Calculated properties

Task: estimate the r2SCAN result for Ca3LaMnBi5 [C2/m].
Answer: mean atomic volume 32.0 Å³/atom

Q: What does r²SCAN+U give for the Mn2FeOsO6 (0001) surface [R3, no. 146]?
A: The surface energy γ is 0.88 J m⁻².

Task: estimate the r2SCAN result for ilmenite-type MgSiO3.
Answer: bulk modulus K 212 GPa
As measured, MgSiO3 (R-3) has a bulk modulus of 212 GPa (ilmenite, 300 K).

Task: estimate the r²SCAN+rVV10 result for MgZrSnO4 [P2_1/c, no. 14].
Answer: density 5.24 g/cm3, energy above the convex hull of competing phases 90 meV atom⁻¹ and crystal binding energy relative to isolated atoms 6.06 eV atom⁻¹

Task: estimate the r²SCAN+rVV10 result for half-Heusler LiMgBi.
Answer: E_f -0.35 eV atom⁻¹

Q: What does PBEsol give for FeBe3H4 [P-43m, no. 215]?
A: The mean atomic volume is 8.9 Å³/atom.

Task: estimate the r²SCAN+rVV10 result for Ti2AsF [Pc, no. 7].
Answer: mean atomic volume 15.1 Å³/atom

Task: estimate the r²SCAN+U result for the NaFe4In2SbO12 (010) surface [Pmna, no. 53].
Answer: surface energy γ 1.20 J m⁻²

Task: estimate the r2SCAN result for YTiN2 [P6_3/mmc, no. 194].
Answer: largest atomic magnetic moment 0.34 Bohr magnetons, magnetization 0.00 T, magnitude of the spin polarization at the Fermi level 0.00 % and ferromagnetic stabilization energy relative to the lowest competing magnetic order -4 meV per magnetic atom

Task: estimate the r²SCAN+rVV10 result for NiHfS3 [Pnma, no. 62].
Answer: largest atomic magnetic moment 1.30 Bohr magnetons, magnetization 0.00 T and ferromagnetic stabilization energy relative to the lowest competing magnetic order -154 meV per magnetic atom

Task: estimate the PBEsol result for PdBe2 [Fd-3m].
Answer: mean atomic volume 9.8 Å³/atom

Q: What does r²SCAN+U give for the Ba3LaMo3O12 (001) surface [P-1, no. 2]?
A: The ionization energy is 2.90 eV.

Task: estimate the r²SCAN+U+rVV10 result for V2O5 [P2_1/m, no. 11].
Answer: mean atomic volume 13.2 Å³/atom
In experiments on V2O5 (Pmmn), the volume is 12.80 Å³/atom (292 K, diffraction).

Q: What does r²SCAN+U give for LiNiO2 [C2/m]?
A: The E_f is -1.50 eV atom⁻¹.
When LiNiO2 (R-3m) is measured, the formation enthalpy is -593.2 kJ/mol (powder, 298 K, high-temperature oxide melt drop solution calorimetry).

Q: What does r2SCAN give for Mn2Ti3N5 [R-3m, no. 166]?
A: The net magnetization is 0.00 μ_B/atom.

Q: What does r²SCAN+rVV10 give for La2GeTe4 [Pnma, no. 62]?
A: The density is 5.99 g/cm3, the energy above the convex hull of competing phases is 158 meV atom⁻¹ and the crystal binding energy relative to isolated atoms is 4.47 eV atom⁻¹.

Task: estimate the r2SCAN result for the BiInO3 (130) surface [Cmc2_1, no. 36].
Answer: surface energy γ 0.63 J m⁻²

Q: What does r2SCAN give for Ag4CdFe2SnO8 [C2/m, no. 12]?
A: The largest atomic magnetic moment is 3.87 Bohr magnetons and the ferromagnetic stabilization energy relative to the lowest competing magnetic order is -47 meV per magnetic atom.

Task: estimate the r2SCAN result for Ba3Y2P4 [Pnnm, no. 58].
Answer: density 3.99 g/cm3, energy above the convex hull of competing phases 126 meV atom⁻¹ and crystal binding energy relative to isolated atoms 4.50 eV atom⁻¹

Task: estimate the r²SCAN+rVV10 result for NiP2Se7 [C2/c].
Answer: calculated minimum direct band gap 0.83 eV

Q: What does r2SCAN give for Ca5Nb3O12 [P2_1/c, no. 14]?
A: The mean atomic volume is 12.7 Å³/atom.

Q: What does r2SCAN give for InTa3N6 [P2_1/m, no. 11]?
A: The calculated band gap Eg is 0.00 eV.

Task: estimate the r2SCAN result for the CuSnCl3 (10-14) surface [R3c, no. 161].
Answer: surface energy γ 0.11 J m⁻²

Task: estimate the r²SCAN+rVV10 result for Sb2SiS5 [C2/c, no. 15].
Answer: E_f -0.42 eV atom⁻¹